Volume: theory against experiment

### MnC12N4H8Se2Cl2 (P-1)
| source | value | notes |
|---|---|---|
| r²SCAN+rVV10 | 12.06 Å³/atom | calculated |
| measured | 12.43 Å³/atom | 100 K, diffraction |

### C6H14F2MoN2O4 (C2/c)
| source | value | notes |
|---|---|---|
| r²SCAN+rVV10 | 9.08 Å³/atom | calculated |
| measured | 9.67 Å³/atom | 173 K, diffraction |

### Tl2Cu(CO3)2 (P21/c)
| source | value | notes |
|---|---|---|
| DFT (r2SCAN) | 14.41 Å³/atom | calculated |
| r²SCAN+U | 14.41 Å³/atom | calculated |
| measured | 14.33 Å³/atom | diffraction |

### C6H9N3O5 (P-1)
| source | value | notes |
|---|---|---|
| r²SCAN+rVV10 | 8.78 Å³/atom | calculated |
| measured | 9.26 Å³/atom | 120 K, diffraction |

### CuAl2-type Fe2B
| source | value | notes |
|---|---|---|
| DFT (LDA) | 8.23 Å³/atom | calculated |
| DFT-PBEsol | 8.617 Å³/atom | calculated |
| DFT (r2SCAN) | 9.15 Å³/atom | calculated |
| SevenNet-l3i5 (machine-learned potential) | 9.025 Å³/atom | calculated |
| HSE03 | 9.531 Å³/atom | calculated |
| BEEF-vdW | 9.16 Å³/atom | calculated |
| PBE0 | 9.36 Å³/atom | calculated |
| LAK | 9.63 Å³/atom | calculated |
| measured | 9.24 Å³/atom | diffraction |

### C12H8FN3 (P-1)
| source | value | notes |
|---|---|---|
| r²SCAN+rVV10 | 9.4 Å³/atom | calculated |
| measured | 9.83 Å³/atom | 120 K, diffraction |

### Na4SiO4 (P-1)
| source | value | notes |
|---|---|---|
| PET-OMat-S (machine-learned potential) | 13.2 Å³/atom | calculated |
| r²SCANh | 12.53 Å³/atom | calculated |
| DFT-PBE | 13.21 Å³/atom | calculated |
| DFT (r2SCAN) | 12.62 Å³/atom | calculated |
| r²SCAN+rVV10 | 12.47 Å³/atom | calculated |
| hybrid DFT (HSE06) | 12.76 Å³/atom | calculated |
| SevenNet-0 (machine-learned potential) | 13.24 Å³/atom | calculated |
| DFT-PBEsol | 12.87 Å³/atom | calculated |
| measured | 12.71 Å³/atom | diffraction |

### BaGe (Cmcm)
| source | value | notes |
|---|---|---|
| AM05 | 32.26 Å³/atom | calculated |
| PBE+D3 | 32.55 Å³/atom | calculated |
| PET-OMAD-S (machine-learned potential) | 31.89 Å³/atom | calculated |
| PET-MAD-S 1.6 (machine-learned potential) | 33.09 Å³/atom | calculated |
| DFT-PBE | 33.8 Å³/atom | calculated |
| DFT (r2SCAN) | 33.11 Å³/atom | calculated |
| DFT (LDA) | 30.41 Å³/atom | calculated |
| DFT-PBEsol | 31.73 Å³/atom | calculated |
| measured | 32.45 Å³/atom | diffraction |

### C3H7CdNO6 (Pna21)
| source | value | notes |
|---|---|---|
| r²SCAN+rVV10 | 9.65 Å³/atom | calculated |
| measured | 10.01 Å³/atom | 100 K, diffraction |
| measured | 9.98 Å³/atom | 293 K, diffraction |
| measured | 10.08 Å³/atom | 350 K, diffraction |

### SmFeB4 (Pbam)
| source | value | notes |
|---|---|---|
| DFT (r2SCAN) | 10.01 Å³/atom | calculated |
| measured | 9.92 Å³/atom | diffraction |

### K2FeF5 (Pnma)
| source | value | notes |
|---|---|---|
| r²SCAN+U | 14.93 Å³/atom | calculated |
| measured | 15.15 Å³/atom | 296 K, diffraction |

### B2 CoGa (Pm-3m)
| source | value | notes |
|---|---|---|
| DFT (r2SCAN) | 11.5 Å³/atom | calculated |
| optPBE-vdW | 12.02 Å³/atom | calculated |
| hybrid DFT (HSE06) | 11.44 Å³/atom | calculated |
| DFT (LDA) | 11.12 Å³/atom | calculated |
| DFT-PBEsol | 11.45 Å³/atom | calculated |
| SevenNet-0 (machine-learned potential) | 11.97 Å³/atom | calculated |
| DFT-PBE | 11.98 Å³/atom | calculated |
| r²SCAN+SOC | 11.5 Å³/atom | calculated |
| measured | 11.98 Å³/atom | diffraction |

### Cs2Bi2ZnSe5 (Pnma)
| source | value | notes |
|---|---|---|
| r²SCAN+rVV10 | 32.59 Å³/atom | calculated |
| measured | 32.58 Å³/atom | 153 K, diffraction |

### C14H20Cl4N2O4U (P-1)
| source | value | notes |
|---|---|---|
| r²SCAN+rVV10 | 10.86 Å³/atom | calculated |
| measured | 11.34 Å³/atom | 100 K, diffraction |

### C14H16NiO2P2Se4 (P-1)
| source | value | notes |
|---|---|---|
| r²SCAN+rVV10 | 11.73 Å³/atom | calculated |
| measured | 12.31 Å³/atom | 125 K, diffraction |

### Ho2CuB4O10 (P21/c)
| source | value | notes |
|---|---|---|
| DFT (r2SCAN) | 8.98 Å³/atom | calculated |
| r²SCAN+U | 8.98 Å³/atom | calculated |
| measured | 9.08 Å³/atom | diffraction |